## monoclinic AlGaO3 in Cc, No. 9, (010) surface plane, 8.4 Å thin film
r²SCAN results
calculated minimum direct band gap: 3.776 eV
experiment: AlGaO3 (alloy, R-3c): band gap 6.45 eV (film, XPS energy-loss onset)

## SiGe in R-3m
MS2 results
calculated minimum direct band gap: 0.959 eV

## zirconium titanate, (100) thin film, ≈10-Å-thick layer
PW91 results
calculated minimum direct band gap: 2.685 eV

## orthorhombic rubidium aluminate in Pna2_1, No. 33, (010) surface plane, 11.9 Å thin film
HSE06@PBE results
calculated minimum direct band gap: 4.394 eV

## antimonselite (antimony(III) selenide)
HSE06@PBE results
calculated minimum direct band gap: 1.251 eV
experiment: smallest direct gap 1.17 eV (orthorhombic, 298 K)

## trigonal Mg2SSe in P3m1, No. 156
HSEsol results
calculated minimum direct band gap: 3.531 eV

## monoclinic AsGaInP in Pm, No. 6, (010) surface plane, 6.1 Å thin film
HSE06@PBE results
calculated minimum direct band gap: 1.090 eV

## orthorhombic Al2InP3 in Cmc2_1, No. 36, (100) surface plane, 12.0 Å thin film
HSE06@PBE results
calculated minimum direct band gap: 2.856 eV

## germanium oxide, (001) thin film, ≈7-Å-thick layer
PBE results
calculated minimum direct band gap: 0.474 eV

## trigonal Cd2SeTe in P3m1, No. 156, (11-20) surface plane, 8.9 Å thin film
HSE06@PBE results
calculated minimum direct band gap: 2.235 eV

## Tl2AlInSe4 in I-42m, (100) surface, 12.0 Å film
HSE06@PBE results
calculated minimum direct band gap: 1.423 eV

## orthorhombic Al2AsGaP2 in Imm2, No. 44, (010) surface plane, 5.9 Å thin film
PBE results
calculated minimum direct band gap: 0.783 eV

## trigonal C2Si in P3m1, No. 156, (11-20) surface plane, 5.9 Å thin film
PBE results
calculated minimum direct band gap: 0.525 eV

## tetragonal hafnium orthosilicate in I4_1/amd, No. 141, (110) surface plane, 9.3 Å thin film
r²SCAN results
calculated minimum direct band gap: 5.080 eV

## rhombohedral In2SSe in R3m, No. 160, two-dimensional (2D) nanosheet, layer count 1
PBE+D3(BJ) results
calculated minimum direct band gap: 1.855 eV

## monoclinic KS2Sb in C2/c, No. 15
PBEsol results
calculated minimum direct band gap: 1.433 eV
experiment: band gap 1.67 eV (polycrystal, 300 K, database entry flagged as not calculated)

## orthorhombic AlInN2 in Pna2_1, No. 33, (100) surface plane, 8.6 Å thin film
LDA results
calculated minimum direct band gap: 1.275 eV
experiment: Al0.5In0.5N (alloy, wurtzite, P63mc): optical gap 2.56 eV (film, sputtered on sapphire, degenerate n-type 10^20-10^21 cm-3, Burstein-Moss shifted)

## wurtzite aluminum antimonide in P6_3mc, No. 186, (11-20) surface plane, 8.7 Å thin film
PBEsol results
calculated minimum direct band gap: 1.223 eV
experiment: bulk AlSb (F-43m): smallest direct gap 2.22 eV (300 K)

## alpha-tin(II) selenide in Pnma, No. 62, two-dimensional (2D) nanosheet, 2L
HSE06 results
calculated minimum direct band gap: 1.481 eV
experiment: bulk SnSe (Pnma): smallest direct gap 1.3 eV (bulk)

## HfO2 in P42/nmc, (100) surface, 16.0 Å film
HSE06@PBE results
calculated minimum direct band gap: 5.425 eV
experiment: bulk HfO2 (phase not stated): smallest direct gap 5.9 eV

## gallium(III) phosphide
r²SCAN results
calculated minimum direct band gap: 2.078 eV
experiment: smallest direct gap 2.78 eV (E0 end point of the alloy series)

## orthorhombic perovskite sodium antimonate, (100) surface plane, 5.5 Å thin film
r²SCAN results
calculated minimum direct band gap: 1.813 eV
experiment: bulk NaSbO3 (ilmenite, R-3): band gap 3.6 eV

## monoclinic AlGa2Li3O6 in C2/m, No. 12, (100) surface plane, 4.3 Å thin film
HSE06@PBE results
calculated minimum direct band gap: 3.923 eV

## monoclinic AlGaN4Y2 in Cm, No. 8, (010) surface plane, 8.7 Å thin film
HSE06@PBE results
calculated minimum direct band gap: 2.494 eV